Computed values

Compound	Symmetry	System	Method	Bulk modulus B0 [GPa]	experiment
InGaS2	R3m	-	PET-MAD-S 1.6+D3(BJ) (machine-learned potential)	36	-
cubic GaSb	F-43m, #216	same cell size and shape as InSb	PET-MAD-S 1.6 (machine-learned potential)	24	unstrained GaSb (zincblende, F-43m): bulk modulus = 56 GPa
monoclinic ordered Ta0.25Nb0.75P	C2, #5	-	MACE-MPA-0 (machine-learned potential)	207	-
monoclinic LaYNb2O8	C2, #5	-	SevenNet-l3i5 (machine-learned potential)	110	-
cubic ordered Zn0.25Cd0.75Se	P-43m, #215	-	r2SCAN	55	-
AlB2-type HfB2	P6/mmm, #191	-	SevenNet-l3i5 (machine-learned potential)	256	bulk modulus = 222 GPa
rhombohedral ZnGeAs2	R3m, #160	-	LDA	70	-
rock-salt RbF	Fm-3m	-	r2SCAN	30	bulk modulus = 26.2 GPa
monoclinic TaSi3C2Ge2	Cm, #8	-	PET-OMAD-S (machine-learned potential)	142	-
orthorhombic In2AlSb3	C2221, #20	same cell size and shape as Ga2AlSb3	r2SCAN	79	-
monoclinic In2GaSb2As	Cm, #8	-	PBE	43	-
cubic NbO	Pm-3m, #221	-	PBEsol	264	-
tetragonal BaAl2SnO6	P4/mmm, #123	-	MACE-MPA-0 (machine-learned potential)	164	-
trigonal Te	P3121, #152	-	PET-MAD-S 1.6 (machine-learned potential)	18	bulk modulus = 23 GPa (298 K)
rock-salt PbTe	Fm-3m, #225	-	r2SCAN	44	bulk modulus = 41.1 GPa (303 K)
trigonal AlGa2P3	P3m1, #156	-	MACE-MPA-0 (machine-learned potential)	85	-
BaTiS3	R3m	-	MACE-MPA-0 (machine-learned potential)	55	BaTiS3 (P63/mmc): bulk modulus = 55.4 GPa (powder, synchrotron XRD in a diamond anvil cell)
rhombohedral ordered Ge1.5Si1.5N4	R3, #146	-	PET-OMat-S (machine-learned potential)	217	-
SiC	P-6m2	-	vdW-DF-cx	101	SiC (β (3C), F-43m): bulk modulus = 225 GPa (298 K, from elastic constants)
InAl3O6	R3	-	MACE-MPA-0+D3(BJ) (machine-learned potential)	212	-
bcc Fe	Im-3m	-	r²SCAN+rVV10	177	bulk modulus = 170 GPa (α)
CoPdNi2	R3m	-	PET-OMat-S (machine-learned potential)	183	-
orthorhombic ordered NaCoP0.25As0.75	Pmm2, #25	-	PET-OMat-S (machine-learned potential)	41	-
rhombohedral TlGaPAs	R3m, #160	-	PBE	52	-